Simulation summary

| Compound | Space group | Case | Functional | Remark | Result | measured |
|---|---|---|---|---|---|---|
| Ga4AsP3 | P-43m, cubic | - | PBE | - | Voigt–Reuss–Hill shear modulus 48.43 GPa; Young's modulus (Voigt–Reuss–Hill average) 118.8 GPa; alloy formation enthalpy from the F-43m parent compounds GaP and GaAs 7.358 meV atom⁻¹; Poisson's ratio (Hill) 0.227; Vickers hardness (empirical model) 7.313 GPa; polycrystalline longitudinal elastic wave velocity vl 5.639 km/s | - |
| In2Al2As2PSb | Amm2, orthorhombic | - | PBEsol | - | density ρ 4.637 g/cm^3; mean nearest-neighbour (NN) spacing 2.504 Å; unit cell dimension a 4.202 Å; unit cell dimension b 8.402 Å; cell length c 11.89 Å; average distance between P and its 4 nearest neighbours 2.520 Å | - |
| alpha-germanium monoselenide | Pnma, orthorhombic | 2D slab, 3L | rev-vdW-DF2 | - | IP 4.72 eV | GeSe (orthorhombic (GeS-type, Pnma)): ionisation energy = 5.47 eV (photoemission) |
| Zr4Co2FeNiIn2 | Amm2 | - | PBE | - | mean atomic volume 17.2 A^3/atom | - |
| SiGe3N4O2 | P1, triclinic | - | PBE | - | E_form -0.80 eV per atom | - |
| Ge6STe5 | P1 | Ga substituting for Ge (site 1 of 6), 1 in 12 | mBJ | - | theoretical gap between the highest occupied and lowest unoccupied levels 0.000 eV | - |
| wurtzite aluminum nitride | - | (11-20)-oriented surface, d_slab = 6.3 Å | AM05 | - | CBM depth below vacuum 2.97 eV | AlN (wurtzite, P63mc): electron affinity = 1.9 eV (298 K) |
| Pt4S3Se5 | P3m1, trigonal | Nb-on-Pt substitution (site 4 of 4), 1 in every 12 substituted | rev-vdW-DF2 | - | unit cell dimension a 3.662 Å; cell length c 20.65 Å; doped-site bond distance d_avg, averaged over the 6 nearest neighbours 2.631 Å; volumetric strain based on volume per atom 2.032 % | - |
| cubic sodium bismuthide | - | (110)-oriented surface, d_slab = 8.1 Å | PBEsol | - | vacuum work function 3.60 eV | - |
| NbWTeS3 | - | 2D slab | PBE | doubtful: it includes the strain energy of another functional's geometry | mixing energy relative to isostructural NbWS4 and NbWTe4 sheets 18.57 meV atom⁻¹ | - |
| In4AsP3 | P-43m, cubic | Si-on-P substitution, 1 in every 12 substituted | PBE | doubtful | ΔE_sub 1.57 eV | - |
| Hf6AgBi2 | P-62m, hexagonal | - | PBE | - | unit cell dimension a 7.864 Å; cell length c 3.787 Å; density ρ 13.07 g/cm^3; mean nearest-neighbour (NN) spacing 2.902 Å; average distance between Ag and its 6 nearest neighbours 2.728 Å | - |
| Ge3Si3N8 | Pm, monoclinic | neutral Ge vacancy (site 3 of 3), 28 atoms per supercell, pure elements as reference | PBE | - | E_f 8.79 eV | - |
| MgSn3O4 | I4mm | sheet, 1 layer | LDA | doubtful | IP 4.78 eV | - |
| MgPb3Se4 | R-3m, rhombohedral | - | PBE0 | - | theoretical maximum bandgap in the neighbourhood of the Fermi energy 1.369 eV; theoretical gap between the highest occupied and lowest unoccupied levels 1.369 eV | - |
| Mg2TiGeO6 | R3 | Ga substituting for Ge, 1 in 4 | PBE | - | total magnetic moment per cell 1 Bohr magnetons; largest on-site spin moment 0.098 Bohr magnetons | - |
| HfVS4 | P2/m, monoclinic | 2D slab, thickness 1 layer | LDA | doubtful: it includes the strain energy of another functional's geometry | E_form -1.22 eV per atom | - |
| TaSiC2 | R3m, rhombohedral | neutral antisite Si on the Ta sublattice, 28-atom supercell | PBE | - | average outward displacement of the defect's nearest neighbors -0.147 Å; largest atomic shift in the host crystal 0.184 Å | - |
| TaMoSe4 | Cm, monoclinic | 2D slab, thickness 1 layer | rev-vdW-DF2 | - | E_form -0.65 eV per atom | - |
| Ni | Fm-3m | Ir substituting for Ni, 1 in 27 | SevenNet-l3i5 (machine-learned potential) | - | ΔE_sub 0.01 eV | - |
| ZrWTe8 | P422, tetragonal | (110)-oriented surface, d_slab = 13.7 Å | PBEsol | - | vacuum work function 4.05 eV | - |
| SnSi2CGe2 | Imm2 | (100) surface, 3.8 Å film | LDA | - | mean nearest-neighbour (NN) spacing 2.027 Å; extent of the slab's atomic coordinates along the surface normal 2.968 Å; minimum distance between any two atoms 1.795 Å | - |
| HfZrTi2S8 | P3m1 | neutral H interstitial, 36-atom cell | PBE+D3(BJ) | - | largest atomic shift in the host crystal 0.194 Å | - |
| zinc silicon nitride | R3m, rhombohedral | - | PBE | without LO-TO splitting | maximum zone-center phonon frequency (no LO-TO splitting) 985 1/cm | - |